formula & space group & system & functional & remark & result & measured \\
\hline
MoTa$_5$N$_6$ & P-6 & neutral Mo-on-Ta antisite (site 3 of 4), 36-atom cell & HSE06 & - & DOS within ~0.4 eV of E$_F$ 0.255 states/eV per atom & - \\
Fe$_3$Si & Fm-3m & - & r2SCAN+rVV10 & - & DOS within ~0.4 eV of E$_F$ 0.734 states/eV per atom; spin polarization around the Fermi energy -42.07 %; maximum spin magnetic moment on a single atom 2.647 μ_B & ordered moment 2.2 μB (for Fe) \\
orthorhombic Cu$_2$GeSe$_3$ & - & Cu-site Co, 10% Co & r2SCAN+rVV10 & - & DOS within ~0.4 eV of E$_F$ 0.177 states/eV per atom; spin polarization around the Fermi energy -8.05 %; total spin magnetic moment of the cell 2.356 μ_B; maximum spin magnetic moment on a single atom 2.156 μ_B & - \\
SnYBa$_2$O$_6$ & Fm-3m & O-site S, 1 in 18 & HSE06 & - & DOS within ~0.4 eV of E$_F$ 0.095 states/eV per atom & - \\
Al$_3$Cu$_8$Ru & P3m1 & neutral Cu-site vacancy (site 6 of 8), 36-atom cell & r²SCAN & - & DOS within ~0.4 eV of E$_F$ 0.365 states/eV per atom & - \\
Cu$_2$Ca$_3$O$_4$Br$_2$ & I4/mmm & neutral Ca-site vacancy (8-fold site), 33-atom cell & r2SCAN+D3(BJ) & - & DOS within ~0.4 eV of E$_F$ 0.192 states/eV per atom & - \\
MoWGeSi$_3$ & P4/mmm & neutral Ge-site vacancy, 48-atom cell & HSE06 & - & DOS within ~0.4 eV of E$_F$ 0.220 states/eV per atom & - \\
Sn$_2$Cu$_2$Pd & P-6m2 & - & HSE06 & - & DOS within ~0.4 eV of E$_F$ 0.239 states/eV per atom & - \\
Rh$_4$MnSr$_2$Sb$_3$ & P-4m2 & - & HSE06 & not the ground state & DOS within ~0.4 eV of E$_F$ 0.453 states/eV per atom; spin polarization around the Fermi energy -5.50 %; maximum spin magnetic moment on a single atom 4.418 μ_B & - \\
Fe$_2$NbSr$_3$O$_9$ & P-3m1 & - & r²SCAN & - & DOS within ~0.4 eV of E$_F$ 0.175 states/eV per atom; spin polarization around the Fermi energy 6.81 %; maximum spin magnetic moment on a single atom 3.678 μ_B & - \\
A15 V3Sn & Pm-3n & In substituting for V, 1 in 24 & HSE12s & - & DOS within ~0.4 eV of E$_F$ 0.583 states/eV per atom & - \\
Sn$_3$ZnAg$_4$Sr$_2$ & P-4m2 & neutral Ag-site vacancy (site 3 of 3), 30-atom cell & vdW-DF3-opt2 & - & DOS within ~0.4 eV of E$_F$ 0.473 states/eV per atom & - \\
InY$_2$CaN & P4/mmm & Ca-site Hf, 16.7% Hf & r2SCAN+SOC & - & DOS within ~0.4 eV of E$_F$ 0.267 states/eV per atom & - \\
IrScBa$_2$O$_6$ & Fm-3m & neutral O-site vacancy, 30-atom cell & PBEsol & - & DOS within ~0.4 eV of E$_F$ 0.452 states/eV per atom; spin polarization around the Fermi energy -25.39 %; total spin magnetic moment of the cell 5.494 μ_B; maximum spin magnetic moment on a single atom 0.925 μ_B & - \\
FePt2Ga & I4/mmm & neutral Pt-on-Ga antisite, 32-atom cell & r²SCAN & - & DOS within ~0.4 eV of E$_F$ 0.497 states/eV per atom; spin polarization around the Fermi energy -52.26 %; total spin magnetic moment of the cell 28.75 μ_B; maximum spin magnetic moment on a single atom 3.298 μ_B & - \\
Nb14MoIn & P4/mmm & Ta substituting for Nb (site 2 of 5), 1 in 28 & LDA & - & DOS within ~0.4 eV of E$_F$ 1.088 states/eV per atom & - \\